{"compound": "B2 RhY", "space_group": "#221", "method": "rev-vdW-DF2", "remark": "doubtful", "density of states within about 0.2 eV of the Fermi level [states/eV per atom]": 0.396, "mean Fermi velocity [10⁵ m/s]": 3.815}
{"compound": "fcc La", "space_group": "Fm-3m", "system": "+2% biaxial strain in the (001) plane, other dimensions held", "method": "DFT (r2SCAN)", "density of states within about 0.2 eV of the Fermi level [states/eV per atom]": 1.867, "mean Fermi velocity [10⁵ m/s]": 4.154, "Drude plasma energy (mean over directions) [eV]": 5.186, "Drude plasma energy (in the basal plane) [eV]": 5.191, "Drude plasma energy (along c) [eV]": 5.177, "resistivity times mean free path, ρλ (mean over directions) [10⁻¹⁶ Ω m²]": 8.397}
{"compound": "PtRuAgAl", "space_group": "I-4m2", "system": "on the lattice of TiRuAgAl", "method": "DFT (PBEsol)", "density of states within about 0.2 eV of the Fermi level [states/eV per atom]": 1.050, "mean Fermi velocity [10⁵ m/s]": 3.203, "spin polarisation near the Fermi level [%]": -5.22}
{"compound": "AgAl3", "space_group": "Pm-3m", "method": "DFT (r2SCAN)", "density of states within about 0.2 eV of the Fermi level [states/eV per atom]": 0.326, "mean Fermi velocity [10⁵ m/s]": 13.49}
{"compound": "SrTl", "space_group": "#221", "method": "DFT (r2SCAN)", "density of states within about 0.2 eV of the Fermi level [states/eV per atom]": 0.523, "mean Fermi velocity [10⁵ m/s]": 8.712}
{"compound": "CoAl3", "space_group": "#123", "method": "WC", "density of states within about 0.2 eV of the Fermi level [states/eV per atom]": 0.440, "mean Fermi velocity [10⁵ m/s]": 5.819}
{"compound": "TaPd2", "space_group": "#71", "method": "DFT-LDA", "density of states within about 0.2 eV of the Fermi level [states/eV per atom]": 0.570, "mean Fermi velocity [10⁵ m/s]": 5.474}
{"compound": "Pt2Al3", "space_group": "#164", "system": "P = 20 GPa", "method": "DFT (PBE)", "density of states within about 0.2 eV of the Fermi level [states/eV per atom]": 0.166}
{"compound": "B2 ruthenium aluminide", "space_group": "#221", "method": "PW91", "density of states within about 0.2 eV of the Fermi level [states/eV per atom]": 0.826, "mean Fermi velocity [10⁵ m/s]": 5.372, "Drude plasma energy (mean over directions) [eV]": 7.622, "resistivity times mean free path, ρλ (mean over directions) [10⁻¹⁶ Ω m²]": 5.661}
{"compound": "TiTaAl2", "space_group": "#123", "method": "LAK", "density of states within about 0.2 eV of the Fermi level [states/eV per atom]": 0.570}
{"compound": "CrB-type calcium monosilicide", "space_group": "#63", "method": "DFT (PBEsol)", "density of states within about 0.2 eV of the Fermi level [states/eV per atom]": 0.463, "mean Fermi velocity [10⁵ m/s]": 3.733, "Drude plasma energy (mean over directions) [eV]": 3.030, "resistivity times mean free path, ρλ (mean over directions) [10⁻¹⁶ Ω m²]": 24.04}
{"compound": "rock-salt titanium carbide", "space_group": "#225", "method": "RPBE", "density of states within about 0.2 eV of the Fermi level [states/eV per atom]": 0.150, "mean Fermi velocity [10⁵ m/s]": 5.734, "Drude plasma energy (mean over directions) [eV]": 3.599, "resistivity times mean free path, ρλ (mean over directions) [10⁻¹⁶ Ω m²]": 23.44}
{"compound": "TiMoN", "space_group": "#160", "system": "same cell size and shape as TiMoC", "method": "DFT (PBEsol)", "density of states within about 0.2 eV of the Fermi level [states/eV per atom]": 0.563, "mean Fermi velocity [10⁵ m/s]": 3.489, "Drude plasma energy (mean over directions) [eV]": 3.977, "Drude plasma energy (in the basal plane) [eV]": 4.089, "Drude plasma energy (along c) [eV]": 3.744, "resistivity times mean free path, ρλ (mean over directions) [10⁻¹⁶ Ω m²]": 12.06}
{"compound": "γ-zirconium monohydride", "system": "[001]–[100] shear strain: +0.75%", "method": "revPBE", "density of states within about 0.2 eV of the Fermi level [states/eV per atom]": 0.538, "mean Fermi velocity [10⁵ m/s]": 3.081, "energy relative to the unstrained cell [meV/atom]": 0.116, "shear stress [GPa]": 0.369}
{"compound": "titanium arsenide (TiAs)", "space_group": "#194", "system": "same cell size and shape as TiS", "method": "DFT (PBEsol)", "density of states within about 0.2 eV of the Fermi level [states/eV per atom]": 1.020, "mean Fermi velocity [10⁵ m/s]": 3.180}
{"compound": "rock-salt hafnium nitride", "space_group": "#225", "method": "DFT (r2SCAN)", "density of states within about 0.2 eV of the Fermi level [states/eV per atom]": 0.300, "mean Fermi velocity [10⁵ m/s]": 11.06, "Drude plasma energy (mean over directions) [eV]": 9.351, "resistivity times mean free path, ρλ (mean over directions) [10⁻¹⁶ Ω m²]": 6.513, "experiment": "HfN (Fm-3m): plasma energy 7.3 eV (film, 295 K, Drude-Lorentz fit to published optical spectra)"}
{"compound": "RuAg", "space_group": "#166", "method": "optB86b-vdW", "density of states within about 0.2 eV of the Fermi level [states/eV per atom]": 1.344, "mean Fermi velocity [10⁵ m/s]": 3.625}
{"compound": "barium (Ba)", "space_group": "#229", "method": "DFT-LDA", "density of states within about 0.2 eV of the Fermi level [states/eV per atom]": 1.276, "mean Fermi velocity [10⁵ m/s]": 4.014, "shear modulus (Hill average) [GPa]": 6.78, "Young's modulus (Hill average) [GPa]": 16.69, "elastic constant C11 [GPa]": 14.02, "elastic constant C12 [GPa]": 8.51, "experiment": "shear modulus 4.9 GPa (bcc), Young's modulus 12.4 GPa (BCC, 298 K), C11 12.6 GPa (single crystal), C12 8 GPa (single crystal)"}
{"compound": "ScAuSn", "space_group": "#194", "method": "DFT (r2SCAN)", "density of states within about 0.2 eV of the Fermi level [states/eV per atom]": 0.774}
{"compound": "NaAlSi", "space_group": "P4/nmm", "method": "DFT (PBEsol)", "density of states within about 0.2 eV of the Fermi level [states/eV per atom]": 0.145, "shear modulus (Hill average) [GPa]": 20.57, "Young's modulus (Hill average) [GPa]": 53.18, "elastic constant C11 [GPa]": 72.07, "elastic constant C12 [GPa]": 50.33, "elastic constant C13 [GPa]": 20.02}
{"compound": "titanium tin carbide MAX phase", "method": "DFT (PBEsol)", "density of states within about 0.2 eV of the Fermi level [states/eV per atom]": 0.440}
{"compound": "BaAlGe", "space_group": "#187", "method": "DFT (r2SCAN)", "density of states within about 0.2 eV of the Fermi level [states/eV per atom]": 0.479, "mean Fermi velocity [10⁵ m/s]": 4.863, "shear modulus (Hill average) [GPa]": 37.66, "Young's modulus (Hill average) [GPa]": 89.44, "elastic constant C11 [GPa]": 111.0, "elastic constant C12 [GPa]": 27.47}
{"compound": "Ru2RhNi", "space_group": "P3m1", "method": "DFT (PBEsol)", "density of states within about 0.2 eV of the Fermi level [states/eV per atom]": 1.185, "mean Fermi velocity [10⁵ m/s]": 3.406, "shear modulus (Hill average) [GPa]": 134.7, "Young's modulus (Hill average) [GPa]": 350.7, "elastic constant C11 [GPa]": 513.5, "elastic constant C12 [GPa]": 195.6}
{"compound": "VFe2In", "space_group": "#225", "system": "same cell size and shape as VFe2Al", "method": "DFT (PBEsol)", "remark": "doubtful: the average over energy may be far from the value at the Fermi level itself, and can even change the other way", "density of states within about 0.2 eV of the Fermi level [states/eV per atom]": 0.327}